DFT results

We ran PBEsol on rhombohedral FeLaO3 (remark: doubtful) and found that its ΔH_f is -2.48 eV per atom. As measured, FeLaO3 (Pnma) has a formation enthalpy of -1351 kJ/mol (compiled experimental thermochemistry).
We ran AM05 on rhombohedral CdCN2 [R-3m] and found that its ΔH_f is 0.00 eV per atom.
When Na2SrPbI6 [R3] is calculated with PBEsol, the ΔH_f is -1.37 eV per atom.
When orthorhombic IrTa [Pnma] is calculated with PBEsol+SOC (remark: doubtful: it includes the strain energy of another functional's geometry), the ΔH_f is -0.56 eV per atom.
When tetragonal Si3C2Ge [I-4m2] is calculated with PET-MAD-S 1.6 (machine-learned potential), the ΔH_f is 0.10 eV per atom.
When orthorhombic Al3In2As3Sb2 [Imm2] is calculated with vdW-DF-cx (remark: doubtful: it includes the strain energy of another functional's geometry), the ΔH_f is -0.24 eV per atom.
When tetragonal Ag2MgSiS4 [I-42m] is calculated with LDA, the ΔH_f is -0.73 eV per atom.
We ran r²SCAN+D4 on rhombohedral AuSr2O2Br [R-3m] (remark: doubtful: it includes the strain energy of another functional's geometry) and found that its ΔH_f is -2.28 eV per atom.
When La2Se3 [Fddd] is calculated with PET-OMAD-S (machine-learned potential), the ΔH_f is -1.81 eV per atom. In the lab, La2Se3 (I-43d) shows a formation enthalpy of -933.5 kJ/mol.
We ran optB86b-vdW on SnGe5SiC [Pm] (remark: doubtful: it includes the strain energy of another functional's geometry) and found that its ΔH_f is 0.27 eV per atom.
We ran vdW-DF-cx on tetragonal CuNiV2 [P4/mmm] (remark: doubtful: it includes the strain energy of another functional's geometry) and found that its ΔH_f is -0.04 eV per atom.
We ran LDA on orthorhombic BaSe3 [Cmcm] and found that its ΔH_f is -0.98 eV per atom.
When tetragonal In2Ni3PdZr2 [P-4m2] is calculated with PBEsol, the ΔH_f is -0.51 eV per atom.
We ran PET-OMat-S (machine-learned potential) on tetragonal Pb2SSe [I-42d] and found that its ΔH_f is -0.40 eV per atom.
We ran LDA on HfNbPd [P4/nmm] (remark: doubtful: it includes the strain energy of another functional's geometry) and found that its ΔH_f is -0.44 eV per atom.
When monoclinic BiAg5Ba2Se5S [Cm] is calculated with r2SCAN, the ΔH_f is -0.86 eV per atom.
When Hf2PtAl3 [Cmmm] is calculated with TM, the ΔH_f is -0.60 eV per atom.
When hexagonal NbNaS2 [P-6m2] is calculated with r2SCAN, the ΔH_f is -1.43 eV per atom.
When orthorhombic HgMg2STe2 [Imm2] is calculated with r2SCAN, the ΔH_f is -0.84 eV per atom.
We ran r2SCAN on Cu2ZnSnSe4 [I-42m] and found that its ΔH_f is -0.47 eV per atom. When Cu2ZnSnSe4 (I-4) is measured, the formation enthalpy is -391.91 kJ/mol (298 K, calorimetry from elements).
We ran BEEF-vdW on monoclinic Zn2PbSnSeTe3 [Pm] and found that its ΔH_f is -0.39 eV per atom.
We ran LDA on trigonal Nb2TeSe3 [P3m1] and found that its ΔH_f is -0.80 eV per atom.
When Cd3Zn3S2Se4 [P3m1] is calculated with r²SCAN+D3(BJ)-ATM, the ΔH_f is -0.80 eV per atom.
We ran optB88-vdW on tetragonal Al8NP7 [P-4m2] (remark: doubtful: it includes the strain energy of another functional's geometry) and found that its ΔH_f is -0.79 eV per atom.